Simulation summary

Q: What does r²SCAN+rVV10 give for CaYPt2P2 (space group P-6m2)?
A: The density is 8.35 g/cm³, the energy above competing phases is 12 meV/atom, the cohesive energy is 5.70 eV/atom and the states at Fermi level is 0.35 per eV per atom.

Task: estimate the phonons at Γ and the response to a field (r²SCAN) result for NaScS2 (space group R-3m) (temperature: 300, bands: hse06, carriers: holes, doping: 19).
Answer: static permittivity, as AMSET was given it 14.2 and polar phonon's effective energy 44 meV

Task: estimate the r2SCAN result for CuZnP (space group P6_3mc).
Answer: volume 16 Å³ per atom

Task: estimate the DD-r²SCANH with spin-orbit coupling result for rubidium metatitanate (Rb2TiO3) (space group Cmcm).
Answer: excess of the least direct gap over the band gap by DD-r2SCANH 0.10 eV

Task: estimate the HSE06 result for SrInGaTe4 (space group I-4).
Answer: volume 36 Å³ per atom

Q: What does r²SCAN+rVV10 give for NbTeI (space group Cm)?
A: The volume is 30 Å³ per atom.

Q: What does r2SCAN give for Sr2N (space group R-3m)?
A: The width of the clear window above the lowest plasmon is 0.24 eV, the width of the hyperbolic range of photon energy is 0.76 eV, the chroma C* is 9, the lightness L* is 54, the redness a* is 1 and the yellowness b* is -9.

Task: estimate the GW (G₀W₀@r²SCAN) result for CsSnCl3 (space group R3m).
Answer: calculated band gap 2.5 eV
As measured, CsSnCl3 (cubic perovskite, Pm-3m) has a band gap of 2.83 eV (powder, 300 K, UV-visible diffuse reflectance).

Q: What does HSE06 give for In3AsTe3 (space group Pmm2)?
A: The net moment is 0.0 μB per atom.

Q: What does r2SCAN give for TlScS2 (space group R-3m)?
A: The electronic permittivity is 7.83, the lowest optical vibration is 52 cm⁻¹, the highest vibration at Γ, with the longitudinal shift is 364 cm⁻¹, the largest principal refractive index is 2.90 and the largest principal Born charge of Sc is 4.41 e.

Q: What does r²SCAN+rVV10 give for molybdenum dioxydifluoride (MoO2F2) (space group Fmm2)?
A: The net moment is 0.0 μB per atom.

Q: What does optB86b-vdW give for GaGeSe (space group P-3m1)?
A: The density is 4.99 g/cm³ and the energy above competing phases is 11 meV/atom.